Task: estimate the DFT-r2SCAN result for CaMg2Bi2 in P-3m1 (remark: without LO-TO splitting).
Answer: highest-frequency Γ mode without LO–TO splitting 240 cm-1

In the lab, Te (P3121) shows a highest zone-centre phonon of 140 cm⁻¹ (trigonal, 300 K, Raman scattering).
Q: What does PBE+D3(BJ) give for trigonal Te (remark: without LO-TO splitting)?
A: The highest-frequency Γ mode without LO–TO splitting is 127 cm-1.

Q: What does MACE-MPA-0 (machine-learned potential) give for In3GaP4 in P-43m (remark: without LO-TO splitting)?
A: The highest-frequency Γ mode without LO–TO splitting is 320 cm-1.

Task: estimate the DFT-r2SCAN result for MoAl in Cmmm (remark: without LO-TO splitting).
Answer: highest-frequency Γ mode without LO–TO splitting 368 cm-1

Task: estimate the MACE-MPA-0 (machine-learned potential) result for Pt$_{3}$Ag$_{3}$Si$_{2}$ in Pmmm (remark: without LO-TO splitting).
Answer: highest-frequency Γ mode without LO–TO splitting 201 cm-1

When unstrained Ge (4-layer polytype, P63/mmc) is measured, the highest zone-centre phonon is 299 cm⁻¹ (powder, Raman).
Task: estimate the DFT-r2SCAN result for hexagonal-diamond Ge in P63/mmc (+0.75% biaxial strain in the (0001) plane) (remark: without LO-TO splitting).
Answer: highest-frequency Γ mode without LO–TO splitting 297 cm-1

Q: What does PET-OMat-S (machine-learned potential) give for alpha-GaLiO$_{2}$ in R$\bar{3}$m (remark: without LO-TO splitting)?
A: The highest-frequency Γ mode without LO–TO splitting is 559 cm-1.

Experimentally, RbI (Fm-3m) has a highest zone-centre phonon of 76 cm⁻¹ (film, far-infrared transmission).
Task: estimate the DFT-PBE result for CsCl-type RbI in Pm$\bar{3}$m (on the lattice of KI) (remark: without LO-TO splitting).
Answer: highest-frequency Γ mode without LO–TO splitting 72 cm-1